Computed values

According to WC, Ba2ScRuO6 (Fm-3m, no. 225) (remark: not the ground state) has a DOS near EF (about ±0.2 eV) of 0.304 states/eV per atom, a spin polarization around the Fermi energy of 41.59 % and a max. atomic spin moment ms of 1.589 Bohr magnetons. As measured, Ba2ScRuO6 (Fm-3m) has an ordered moment of 2.04 μB (for Ru, 3 K, neutron powder diffraction).